HSE06 gives andalusite-type Al2GeO5 a calculated band gap of 5.68 eV.
r2SCAN predicts that CuInS2 in Pna21 has a calculated band gap of 0.40 eV. Experimentally, CuInS2 (phase not stated) has a band gap of 1.55 eV (77 K).
HSE06 predicts that RbLi2AcBi2 in P-3m1 has a calculated band gap of 1.18 eV.
HSE06 predicts that the (100) surface of BeGeN2 in Pna21 (10.3 Å film) has a calculated band gap of 2.65 eV. Experiment gives bulk BeGeN2 (Pmc21) a band gap of 4.9 eV (powder, diffuse reflectance).
r2SCAN predicts that a (11-20)-oriented Cd2Zn2S3Se surface in R3m (8.0 Å film) has a calculated band gap of 2.24 eV.
HSE06 gives In6BiSb2Se3 in C2/m a calculated band gap of 0.00 eV.
LDA predicts that the (001) surface of LuMoO4Cl in P-1 (13.0 Å film) has a calculated band gap of 2.49 eV.
HSE06 gives a (001) film of EuVO4 (about 11 Å thick, with S for the outermost O) (remark: doubtful: the run may have ended in a false, metastable or unconverged electronic or spin state) a calculated band gap of 0.00 eV.
HSE06 gives a (100)-oriented SrCoSi surface in P4/nmm (3.9 Å film) a calculated band gap of 0.00 eV.
HSE12 gives Ca2GaGeAs in P21/m a calculated band gap of 0.45 eV.
HSE12s predicts that Au4Zn in R-3m has a calculated band gap of 0.00 eV.
SG4 gives the (11-20) surface of KCd2Zn2As3 in R-3m (10.5 Å film) a calculated band gap of 0.27 eV.